cubic K₂TaCl₆ (potassium hexachlorotantalate(IV)) [Fm3̄m] was studied in PBEsol, where its ρ equals 3.346 g cm⁻³, its average nearest-neighbor distance equals 2.628 Å, its lattice constant a equals 9.784 Å and its avg. NN distance at the Ta site (6 neighbors) equals 2.391 Å. In experiments on it, a = 9.978 Å (single crystal, 298 K, single-crystal X-ray diffraction). In experiments on K2TaCl6 (phase not stated), the density is 3.017 g/cm³.
tetragonal TiVCd intermetallic [I4mm] was studied in PBEsol, where its ρ equals 7.194 g cm⁻³, its average nearest-neighbor distance equals 2.712 Å, its lattice constant a equals 2.712 Å, its lattice parameter c equals 13.26 Å and its avg. NN distance at the Ti site (12 neighbors) equals 2.845 Å.